B3 AlP was studied in HSE06@PBE, where its calculated E$_{gap}$ equals 2.30 eV. Measurements on it find a band gap of 2.45 eV (300 K, indirect absorption edge).

B2 RuTi (ε$_{biax}$ = +1% in the (001) plane, all other strains zero) was studied in DFT (PBEsol), where its ρ$_{0λ}$ within the basal plane equals 15.08 10⁻¹⁶ Ω m², its ρλ along the c-axis equals 15.02 10⁻¹⁶ Ω m², its E$_{strain}$ equals 4.922 meV per atom and its average in-plane normal stress (+ tensile, − compressive) equals 5.409 GPa.